Simulation summary

crystal, space group, system, theory, result, expt.
rhombohedral Pd4ZrCaSb2, No. 166, 2 GPa, GGA-PBEsol, a-axis lattice constant 4.655 Å; c 23.36 Å; theoretical density 9.097 g cm⁻³; ⟨dNN⟩ 2.734 Å; average nearest-neighbor distance at the 14-coordinate Sb site 3.071 Å, -
alpha-sodium disulfide, -, -, HSE06@PBE, calculated smallest valence-to-conduction band gap at the same k-point 2.783 eV, -
orthorhombic titanium monosilicide, No. 65, -1.5% (001) biaxial strain, LDA, DOS within ~0.2 eV of EF 0.498 states/eV per atom; energy relative to the unstrained structure 4.315 meV per atom; mean in-plane stress (negative in compression) -3.527 GPa, -
hexagonal PdFe3, No. 187, -, WC, DOS within ~0.2 eV of EF 1.188 states/eV per atom; average band velocity magnitude at EF 2.381 10⁵ m/s; spin polarization near the Fermi level -73.36 %; maximum atom-resolved spin moment 2.792 μB, -
monoclinic NbBi2LiO6, No. 6, -, GGA-PBE, calculated bandgap energy 2.52 eV, -
Y3ScO6, P3m1, -, GGA-PBE, volume per atom 13.2 Å³ per atom, -
monoclinic W2VGe3Si3, No. 8, -1.5% (001) biaxial strain, GGA-PBEsol, a-axis lattice constant 12.36 Å; b-axis length 3.186 Å; c 7.961 Å; theoretical density 9.813 g cm⁻³; ⟨dNN⟩ 2.563 Å; shortest Ge–X distance (X in the first shell) 2.599 Å, -
MnCoSi, Pnma, -, MACE-MPA-0 (machine-learned potential), volume per atom 12.0 Å³ per atom, volume 12.34 Å³/atom (diffraction)
orthorhombic ordered Sn0.2Si0.3Ge0.5, No. 44, +2% (001) biaxial strain, GGA-PBE, longest center-to-vertex distance in the Ge coordination polyhedron 2.700 Å; out-of-plane strain ε⊥ for the (001) orientation -1.509 %, -
trigonal ordered Hf0.5Zr0.5S2, No. 164, -0.8% (0001) biaxial strain, r2SCAN+rVV10, calculated bandgap energy 0.95 eV, -
monoclinic SnNiAg2, No. 6, +0.75% (001) biaxial strain, GGA-PBEsol, DOS within ~0.2 eV of EF 0.431 states/eV per atom; energy relative to the unstrained structure 0.708 meV per atom; mean in-plane stress (negative in compression) 1.004 GPa, -
tetragonal PdHf2H2, No. 139, +1.5% (001) biaxial strain, SevenNet-l3i5 (machine-learned potential), energy relative to the unstrained structure 1.149 meV per atom; mean in-plane stress (negative in compression) 0.948 GPa, -
β-silicon nitride, No. 176, +0.75% [0001] uniaxial strain, GFN1-xTB (tight binding), calculated bandgap energy 4.94 eV, "unstrained Si3N4 (c (cubic), Fd-3m): band gap 4.8 eV"
tetragonal ZrAl2BaO6, No. 123, 5 GPa, MACE-MPA-0 (machine-learned potential), volume per atom 10.6 Å³ per atom, -
monoclinic CoLiF4, No. 14, -2% [010] uniaxial strain, GGA-PBE, calculated bandgap energy 0.37 eV, -
monoclinic Si7C, No. 8, -, r²SCAN, "theoretical density 2.495 g cm⁻³; ⟨dNN⟩ 2.141 Å; a-axis lattice constant 13.62 Å; b-axis length 3.632 Å; c 6.325 Å; ∠(a, c) of the conventional cell 117.4 deg", -